Computed values

* ordered InGa0.5Al0.5S3 in P-6m2, No. 187: MACE-MPA-0+D3(BJ) (machine-learned potential) mean atomic volume 21 A^3/atom
* monoclinic Pb<sub>3</sub>CdTeSe<sub>3</sub> in Cm, no. 8: DFT (PBEsol) (remark: doubtful) polycrystalline shear modulus in the Voigt-Reuss-Hill approximation 20.72 GPa, polycrystalline Young's modulus (Hill) 52.21 GPa, ν (Hill average) 0.260, polycrystalline longitudinal elastic wave velocity v<sub>l</sub> 2.881 km s⁻¹, S-wave velocity of the polycrystalline material 1.641 km s⁻¹, elastic Debye temperature θ<sub>D</sub> 175.5 K
* orthorhombic AlInPSb in Pmm2, no. 25, on the lattice of InGaPSb: SevenNet-l3i5 (machine-learned potential) lowest Γ-point phonon frequency excluding acoustic modes (imaginary reported as negative) 77.02 1/cm
* bismuth trisulfide, sheet, on the lattice of Bi2Se3: r2SCAN+D3(BJ) theoretical E<sub>gap</sub> 1.1 eV
* SnPb3Se4 in Cmmm, +1.5% biaxial strain in the (001) plane, other dimensions held: DFT (PBE) energy relative to the unstrained structure 3.797 meV per atom, average in-plane normal stress (+ tensile, − compressive) 1.485 GPa
* tetragonal Al<sub>3</sub>PAs<sub>2</sub> in I-4m2, no. 119: GFN1-xTB (tight binding) mean atomic volume 22 A^3/atom
* BiSeCl in Pnma, at 1.5 GPa: DFT (PBE) mean atomic volume 31 A^3/atom
* RuPtNiAl3 in P4mm: MACE-MPA-0 (machine-learned potential) single-crystal elastic constant C44 95.34 GPa, ν (Hill average) 0.322, polycrystalline longitudinal elastic wave velocity v<sub>l</sub> 5.682 km s⁻¹, S-wave velocity of the polycrystalline material 2.912 km s⁻¹, elastic Debye temperature θ<sub>D</sub> 409.0 K
* molybdenum(IV) selenide, sheet, -3% biaxial strain in its plane: Stillinger-Weber (force field) (remark: without LO-TO splitting) highest optical phonon frequency at Γ 401 1/cm
* tetragonal yttrium orthoniobate in P-4m2, no. 115, at 20 GPa: PBE0 theoretical E<sub>g</sub>^dir 4.405 eV [expt.: YNbO4 (C2/c) at ambient pressure: band gap = 4.1 eV]
* CaH2O2 in P-3m1, +3% biaxial strain in the (0001) plane: GW (G0W0 from PBE) theoretical E<sub>g</sub>^dir 6.566 eV
* tetragonal HfZr<sub>2</sub>Sr<sub>3</sub>O<sub>9</sub> in P4/mmm, no. 123: SevenNet-l3i5 (machine-learned potential) (remark: without LO-TO splitting) highest optical phonon frequency at Γ 749 1/cm
* cubic B<sub>4</sub>PN<sub>3</sub> in P-43m, no. 215: PET-OMat-S (machine-learned potential) polycrystalline shear modulus in the Voigt-Reuss-Hill approximation 249.7 GPa, polycrystalline Young's modulus (Hill) 578.0 GPa, single-crystal elastic constant C11 556.2 GPa, single-crystal elastic constant C12 143.5 GPa, single-crystal elastic constant C44 283.6 GPa, ν (Hill average) 0.157
* wurtzite AlP in P63mc: DFT-LDA lowest Γ-point phonon frequency excluding acoustic modes (imaginary reported as negative) 99.80 1/cm
* monoclinic Al<sub>3</sub>GaZn<sub>2</sub>O<sub>8</sub> in Cm, no. 8, +1.6% biaxial strain in the (100) plane: DFT (PBEsol) electron effective mass m* 0.29 m_0
* tetragonal Ag<sub>2</sub>NiMn in P4/mmm, no. 123: DFT (PBE) ΔH<sub>f</sub> 0.3 eV atom⁻¹
* 3R-gallium(II) selenide: PET-MAD-S 1.6+D3(BJ) (machine-learned potential) ΔH<sub>f</sub> -0.7 eV atom⁻¹ [expt.: GaSe (phase not stated): formation enthalpy = -161.2 kJ/mol, or -0.8354 eV/atom]
* orthorhombic BiMnBO<sub>4</sub> in Cmce, no. 64: PBE+U mean atomic volume 15 A^3/atom
* monoclinic Zr<sub>3</sub>GeSn<sub>2</sub> in Cm, no. 8: RPBE density of electronic states g(E) within roughly 0.2 eV on either side of the Fermi level 0.418 states/eV per atom
* hexagonal In<sub>2</sub>Ni<sub>3</sub>Cu in P-6m2, no. 187, +1% biaxial strain in the (0001) plane: DFT (PBEsol) (remark: doubtful) strain perpendicular to the (0001) plane -0.603 %
* YSc2In2N5 in Imm2, -0.8% biaxial strain in the (001) plane: DFT (PBEsol) theoretical E<sub>g</sub>^dir 1.136 eV
* In3AlAs4 in Pmm2: SevenNet-l3i5 (machine-learned potential) mean atomic volume 28 A^3/atom
* BaMgB8 in Pmn21, #31: PBE+D3 (remark: doubtful: it includes the strain energy of another functional's geometry) ΔH<sub>f</sub> -0.1 eV atom⁻¹
* Ta2O5 in Pmm2: DFT (PBEsol) lattice constant a 3.834 Å, lattice parameter b 7.310 Å, lattice parameter c 6.188 Å, mass per unit volume 8.461 g/cm^3, average distance from each atom to its closest neighbor 1.934 Å [expt.: Ta2O5 (orthorhombic): density = 8.02 g/cm³ (theoretical density)]
* rhombohedral CGe<sub>2</sub>Si<sub>7</sub> in R3m, no. 160: DFT (PBE) mean atomic volume 19 A^3/atom
* 2H-SnS2 in P-3m1, -2% uniaxial strain along [11-20]: GW (G0W0 from PBE) theoretical E<sub>g</sub>^dir 2.564 eV [expt.: unstrained SnS2 (P-3m1): smallest direct gap = 2.88 eV (optical measurement)]
* monoclinic Zn<sub>3</sub>CdMg<sub>2</sub>O<sub>6</sub> in Cm, no. 8: DFT-LDA electron effective mass m* 0.20 m_0
* rhombohedral Ni<sub>2</sub>PdRu<sub>2</sub>Si<sub>10</sub> in R3m, no. 160: DFT (PBEsol) mean atomic volume 14 A^3/atom
* tetragonal Ni<sub>3</sub>Li<sub>2</sub>O<sub>3</sub>F<sub>2</sub> in I4/mmm, no. 139: r2SCAN meta-GGA net magnetic moment μ 0.0 Bohr magnetons per atom
* hexagonal AlSc<sub>2</sub>PAs<sub>2</sub> in P-6m2, no. 187: SevenNet-l3i5 (machine-learned potential) (remark: doubtful: it relaxed to a cell whose proportions differ from the given one's by over 8%) ΔH<sub>f</sub> -0.7 eV atom⁻¹
* Co3NiSi8 in Cmmm, +1% biaxial strain in the (010) plane: PET-OMAD-S (machine-learned potential) energy relative to the unstrained structure 1.925 meV per atom, average in-plane normal stress (+ tensile, − compressive) 2.518 GPa
* monoclinic Pt<sub>2</sub>S<sub>2</sub>SeTe in C2/m, no. 12: rev-vdW-DF2 mean atomic volume 21 A^3/atom